First-principles data

crystal, space group, case, theory, remark, result, measured
ordered Sb2S1.5Te1.5, "Immm, no. 71", -, rSCAN, doubtful: it includes the strain energy of another functional's geometry, enthalpy of formation 0.16 eV per atom, -
wurtzite BeO, "P63mc, no. 186", uniaxial strain ∥ [0001]: +3%, GW (G₀W₀@PBE), -, calculated lowest direct bandgap 9.981 eV, unstrained BeO (P63mc): band gap 10.6 eV
Mg2CdZn3Se6, "P3m1, no. 156", (11-20) in-plane biaxial strain of -1%, DFT-PBEsol, -, CBM effective mass 0.12 m_e, -
ordered Cd0.75Zn0.25Se, "Pc, no. 7", -, DFT (LDA), doubtful: it includes the strain energy of another functional's geometry, energy difference ΔE with respect to the P21 ordered configuration 2.855 meV per atom, -
Cs2SnBr3I3, "Fmm2, no. 42", under +4.5% shear between [001] and [010], DFT-PBEsol, doubtful: the gap is so narrow that the bands may be inverted, m_h* (harmonic average over directions) 0.632 m_e, -
CuAu-ordered In0.5Ga0.5P, -, (001) in-plane biaxial strain of +2%, DFT-PBE, -, (001) out-of-plane strain -1.907 %, -
Pb2Sb2O5, "P-3m1, no. 164", -, rev-vdW-DF2, -, volume 16.6 Å^3/atom, -
PbGe3, "P3m1, no. 156", -, DFT (LDA), without LO-TO splitting, highest optical phonon frequency at Γ 259 cm⁻¹, -
ordered Ga0.5Al0.5P, "P3m1, no. 156", -, DFT-PBEsol, -, static relative permittivity 11.6, -
NbMoCN, "C2, no. 5", (001) in-plane biaxial strain of -3%, DFT-PBEsol, -, a 6.172 Å; unit-cell edge length b 4.902 Å; length of lattice vector c 5.907 Å; mass density 8.888 g/cm^3; ⟨d_NN⟩ 2.133 Å; distance from carbon to the closest atom in its first coordination shell 2.133 Å, -
TaWMo, Fmm2, -1.5% biaxial strain in the (001) plane, DFT-PBE, -, volume 16.4 Å^3/atom, -
ordered Sn0.5Si0.5O2, "P21/c, no. 14", P = 8 GPa, HSE06@PBE, -, calculated lowest direct bandgap 4.346 eV, -
zinc-blende GaAs, F-43m, -1.5% biaxial strain in the (001) plane, optB88-vdW, without LO-TO splitting, highest optical phonon frequency at Γ 259 cm⁻¹, "unstrained GaAs (F-43m): highest zone-centre phonon 269.1 cm⁻¹ (polycrystal, 295 K, micro-Raman)"
dhcp Al, P63/mmc, "+3% biaxial strain in the (0001) plane, other dimensions held", DFT-PBE, -, density of states within about 0.2 eV of the Fermi energy 0.442 states/eV per atom; mean carrier speed at the Fermi energy 12.75 10⁵ m/s; strain energy E_s 15.96 meV per atom; average in-plane stress (σ_xx + σ_yy)/2 (tensile > 0) 4.611 GPa, -
AlInCO, "R3m, no. 160", P = 20 GPa, rev-vdW-DF2, -, density of states within about 0.2 eV of the Fermi energy 0.209 states/eV per atom, -
La2RuScO6, "P4/mmm, no. 123", P = 3 GPa, DFT-PBE, -, net magnetization 0.09 μB per atom, -
WAsI, Pm, -3% biaxial strain in the (001) plane, r²SCAN+D3(BJ), -, a 6.054 Å; unit-cell edge length b 3.326 Å; length of lattice vector c 13.38 Å; mass density 9.505 g/cm^3; ⟨d_NN⟩ 2.629 Å; distance from iodine to the closest atom in its first coordination shell 2.713 Å, -
wurtzite Si0.5Ge0.5, -, (10-10) in-plane biaxial strain of +1.6%, DFT-PBEsol, -, volume 22.0 Å^3/atom, -
CsLiTa2O6, "Pmm2, no. 25", -, SevenNet-0+D3(BJ) (machine-learned potential), doubtful: it relaxed to a cell whose proportions differ from the given one's by over 8%; without LO-TO splitting, highest optical phonon frequency at Γ 880 cm⁻¹, -
MnFePt2Ni4, "C2/m, no. 12", uniaxial strain ∥ [001]: +2.25%, DFT-PBEsol, -, net magnetization 1.22 μB per atom, -
BaCu3Ga4, "P4/mmm, no. 123", -, DFT-r2SCAN, doubtful: it includes the strain energy of another functional's geometry, enthalpy of formation -0.19 eV per atom, -
HfZrNi2Sn2, R3m, +4.5% biaxial strain in the (11-20) plane, DFT-PBE, -, length of lattice vector c 22.20 Å; mass density 8.492 g/cm^3; ⟨d_NN⟩ 2.655 Å; distance from tin to the closest atom in its first coordination shell 2.664 Å; largest Sn–ligand distance in the first coordination shell 2.783 Å; (11-20) out-of-plane strain -3.027 %, -
ordered Ge1.5Si1.5N4, "P-6, no. 174", (0001) in-plane biaxial strain of +1.5%, PET-OMat-S+D3(BJ) (machine-learned potential), -, volume 11.7 Å^3/atom, -
TiIn, "R-3m, no. 166", -, DFT-PBE, -, a 3.099 Å; length of lattice vector c 14.50 Å; mass density 6.718 g/cm^3; ⟨d_NN⟩ 3.007 Å; d_min(In–any atom) 3.007 Å, -